DFT results

GeH (space group P-3m1) by GW (G0W0@PBE) → calculated direct gap E$_g$,dir 1.966 eV
LiBiO2 (space group P4mm), +1.5% biaxial strain in the (100) plane by DFT (LDA) → calculated direct gap E$_g$,dir 1.577 eV
zinc-blende CdS, sheared by +4.5% between the [001] and [110] axes by GW (G0W0@PBEsol) → calculated direct gap E$_g$,dir 1.771 eV; vs expt.: unstrained CdS (sphalerite, F-43m): band gap 2.42 eV (298 K)
KO$_6$ScZr$_2$ (space group Amm2), fixed KScTi$_2$O$_6$ cell by HSE06+D3(BJ) → calculated direct gap E$_g$,dir 5.727 eV
AlAsAuI (space group R3m) by DFT-PBE → calculated direct gap E$_g$,dir 0.875 eV
ordered Ge$_{0.125}$Si$_{0.875}$ (space group P$\bar{4}$3m) by DFT-HSE06 → calculated direct gap E$_g$,dir 1.005 eV
SnAl2HfO6 (space group R3) by HSE06@PBE → calculated direct gap E$_g$,dir 4.080 eV
BiCl$_{12}$Cs$_4$Ta (space group R$\bar{3}$m) by PBE0@PBE → calculated direct gap E$_g$,dir 3.090 eV
CaMg$_2$Sb$_2$ (space group P$\bar{3}$m1), +1.2% [1$\bar{1}$00] uniaxial strain by GW (G0W0@PBE) → calculated direct gap E$_g$,dir 1.921 eV
AlBGaN$_3$ (space group P3m1) by PBE+SOC → calculated direct gap E$_g$,dir 3.257 eV
AlGe$_2$SbTe$_5$ (space group P3m1) by rVV10 (remark: doubtful: the gap is so narrow that the bands may be crossed or inverted) → calculated direct gap E$_g$,dir 0.505 eV
HfSSe, sheet, +3.2% uniaxial strain along a shortest lattice vector, other dimensions held by HSE06@PBE → calculated direct gap E$_g$,dir 2.399 eV
ordered W$_{0.5}$Mo$_{0.5}$S$_2$, 2D sheet, uniaxial ΔL/L$_0$ = -2% along the in-plane direction orthogonal to a shortest lattice vector by DFT-PBEsol → calculated direct gap E$_g$,dir 1.847 eV
ZrTiO4 (space group P-4m2) by DFT-HSE06 → calculated direct gap E$_g$,dir 3.876 eV; vs expt.: ZrTiO4 (alloy, Pbcn): band gap 3.65 eV (diffuse reflectance at room temperature)
CsMnI3 (space group P63/mmc) by DFT-HSE06 → calculated direct gap E$_g$,dir 3.959 eV, largest local magnetic moment (spin contribution) 4.516 μ_B; vs expt.: ordered moment 3.7 μB (powder, for Mn, neutron diffraction)
c-AsB by DFT (LDA) → calculated direct gap E$_g$,dir 3.388 eV; vs expt.: smallest direct gap 4.12 eV (zinc blende, 300 K, spectroscopic ellipsometry)